rhombohedral strontium palladium chloride (SrPdCl6) (R-3) was studied in DFT-LDA, where its C13 equals 30.91 GPa, its C33 equals 60.55 GPa, its C44 equals 13.76 GPa, its Poisson's ratio (Voigt–Reuss–Hill average) equals 0.381, its longitudinal acoustic velocity (polycrystalline average) equals 3.952 km s⁻¹ and its polycrystalline transverse sound velocity equals 1.734 km s⁻¹.
Pb2GeCl6 (R-3m) was studied in rVV10, where its C13 equals 15.72 GPa, its C33 equals 20.90 GPa, its C44 equals 9.45 GPa and its Poisson's ratio (Voigt–Reuss–Hill average) equals 0.315.
rhombohedral potassium iridium selenide (KIrSe2) (R-3m) was studied in r2SCAN meta-GGA, where its C13 equals 37.04 GPa, its C33 equals 71.58 GPa, its C44 equals 31.49 GPa, its Poisson's ratio (Voigt–Reuss–Hill average) equals 0.262, its longitudinal acoustic velocity (polycrystalline average) equals 3.983 km s⁻¹ and its polycrystalline transverse sound velocity equals 2.262 km s⁻¹.
tetragonal K5AgO2Te (P4/mmm) was studied in HISS, where its C13 equals 16.76 GPa, its C33 equals 48.59 GPa, its C44 equals 7.93 GPa, its Poisson's ratio (Voigt–Reuss–Hill average) equals 0.303, its longitudinal acoustic velocity (polycrystalline average) equals 3.720 km s⁻¹ and its polycrystalline transverse sound velocity equals 1.978 km s⁻¹.
Within r2SCAN meta-GGA, MgCu2I4 (I-42m) is found to have a C13 of 17.05 GPa, a C33 of 28.84 GPa, a C44 of 13.89 GPa, a Poisson's ratio (Voigt–Reuss–Hill average) of 0.292, a longitudinal acoustic velocity (polycrystalline average) of 2.744 km s⁻¹ and a polycrystalline transverse sound velocity of 1.487 km s⁻¹.
tetragonal indium tungsten oxide (In2WO6) (I-42m) was studied in DFT (PBEsol), where its C13 equals 111.1 GPa, its C33 equals 240.0 GPa, its C44 equals 44.02 GPa, its Poisson's ratio (Voigt–Reuss–Hill average) equals 0.356, its longitudinal acoustic velocity (polycrystalline average) equals 5.380 km s⁻¹ and its polycrystalline transverse sound velocity equals 2.541 km s⁻¹.
tetragonal rubidium magnesium antimonide (RbMgSb) (P4/nmm) was studied in DFT (PBEsol), where its C13 equals 13.20 GPa, its C33 equals 31.60 GPa, its C44 equals 9.89 GPa, its Poisson's ratio (Voigt–Reuss–Hill average) equals 0.242, its longitudinal acoustic velocity (polycrystalline average) equals 3.260 km s⁻¹ and its polycrystalline transverse sound velocity equals 1.902 km s⁻¹.
Within DFT-LDA, bct Sn (I4/mmm) is found to have a C13 of 53.30 GPa, a C33 of 75.89 GPa, a C44 of 10.39 GPa, a Poisson's ratio (Voigt–Reuss–Hill average) of 0.404, a longitudinal acoustic velocity (polycrystalline average) of 3.066 km s⁻¹ and a polycrystalline transverse sound velocity of 1.233 km s⁻¹. In the lab, Sn (I41/amd) shows a longitudinal speed of sound of 3380 m/s, or 3.38 km/s (293 K) and a transverse speed of sound of 1.67 km/s (polycrystal, 295 K). In the lab, Sn (beta (white tin), I41/amd) shows a Poisson's ratio of 0.33.
tetragonal Ba3AsClBr2 (P4/mmm) was studied in r2SCAN meta-GGA, where its C13 equals 7.80 GPa, its C33 equals 67.48 GPa, its C44 equals 10.16 GPa, its Poisson's ratio (Voigt–Reuss–Hill average) equals 0.260, its longitudinal acoustic velocity (polycrystalline average) equals 3.539 km s⁻¹ and its polycrystalline transverse sound velocity equals 2.016 km s⁻¹.
trigonal Ga2Al4AsP5 (P3m1) was studied in r2SCAN meta-GGA, where its C13 equals 42.12 GPa, its C33 equals 178.1 GPa, its C44 equals 46.07 GPa, its Poisson's ratio (Voigt–Reuss–Hill average) equals 0.250, its empirically predicted hardness H_V equals 7.874 GPa and its longitudinal acoustic velocity (polycrystalline average) equals 7.022 km s⁻¹.
Within DFT (PBEsol), hexagonal BaAu2 intermetallic (P6/mmm) is found to have a C13 of 34.66 GPa, a C33 of 50.28 GPa, a C44 of 21.47 GPa, a Poisson's ratio (Voigt–Reuss–Hill average) of 0.349, a longitudinal acoustic velocity (polycrystalline average) of 2.678 km s⁻¹ and a polycrystalline transverse sound velocity of 1.291 km s⁻¹.
Within DFT (PBEsol), tetragonal magnesium beryllium zinc oxide (MgBeZn2O4) (I-42m) is found to have a C13 of 134.1 GPa, a C33 of 181.5 GPa, a C44 of 91.48 GPa, a Poisson's ratio (Voigt–Reuss–Hill average) of 0.332, a longitudinal acoustic velocity (polycrystalline average) of 7.106 km s⁻¹ and a polycrystalline transverse sound velocity of 3.560 km s⁻¹.
Within HSE06 hybrid DFT, hexagonal hafnium ruthenium germanide (HfRuGe) (P-6m2) is found to have a C13 of 86.36 GPa, a C33 of 297.0 GPa, a C44 of 58.39 GPa, a Poisson's ratio (Voigt–Reuss–Hill average) of 0.371, a longitudinal acoustic velocity (polycrystalline average) of 4.725 km s⁻¹ and a polycrystalline transverse sound velocity of 2.142 km s⁻¹.
hexagonal thallium ytterbium sulfide (TlYbS2) (P63/mmc) was studied in r2SCAN meta-GGA, where its C13 equals 30.83 GPa, its C33 equals 97.24 GPa, its C44 equals 24.71 GPa, its Poisson's ratio (Voigt–Reuss–Hill average) equals 0.268, its longitudinal acoustic velocity (polycrystalline average) equals 3.535 km s⁻¹ and its polycrystalline transverse sound velocity equals 1.991 km s⁻¹.
Within DFT (PBEsol), hexagonal C3Si3N8 (P-6) is found to have a C13 of 90.84 GPa, a C33 of 582.3 GPa, a C44 of 130.1 GPa, a Poisson's ratio (Voigt–Reuss–Hill average) of 0.252, an empirically predicted hardness H_V of 24.54 GPa and a longitudinal acoustic velocity (polycrystalline average) of 12.06 km s⁻¹.
tetragonal calcium yttrium iron oxide (CaYFe2O5) (P4/mmm) was studied in DFT (PBEsol), where its C13 equals 61.52 GPa, its C33 equals 147.1 GPa, its C44 equals 44.72 GPa, its largest atomic spin magnetic moment equals 2.682 μB, its Poisson's ratio (Voigt–Reuss–Hill average) equals 0.289 and its longitudinal acoustic velocity (polycrystalline average) equals 6.364 km s⁻¹.